TiNbO4 [Cmmm]
functional: MACE-MPA-0 (machine-learned potential)
volume: 12 Å³ per atom

rutile SnO2
functional: SevenNet-l3i5 (machine-learned potential)
volume: 13 Å³ per atom
experiment: volume 11.92 Å³/atom (diffraction)

sphalerite (ZnS)
functional: PBEsol
volume: 19 Å³ per atom
experiment: volume 19.84 Å³/atom (diffraction)

HfZrS4 [P-3m1, no. 164]
functional: r²SCAN+D3(BJ)
volume: 23 Å³ per atom

MgGeO3 [C2/m]
functional: RPBE
volume: 12 Å³ per atom
experiment: MgGeO3 (C2/c): volume 10.88 Å³/atom (293 K, diffraction)

NbN [P-62m, no. 189]
functional: PBEsol
volume: 11 Å³ per atom
experiment: NbN (Fm-3m): volume 10.52 Å³/atom (diffraction)

Si6GeC5 [Cm, no. 8]
functional: PET-OMat-S (machine-learned potential)
volume: 12 Å³ per atom

AgAuPb8 [C222]
functional: SevenNet-l3i5 (machine-learned potential)
volume: 30 Å³ per atom

VSe2 [P-3m1, no. 164]
functional: rev-vdW-DF2
volume: 20 Å³ per atom

Zn2TeSe [P-4m2, no. 115]
functional: PBEsol
volume: 25 Å³ per atom

Ga2Al4As2PSb3 [Pm, no. 6]
functional: PBEsol
volume: 25 Å³ per atom

NaLiSbNbO6 [R3, no. 146]
functional: PBE
volume: 11 Å³ per atom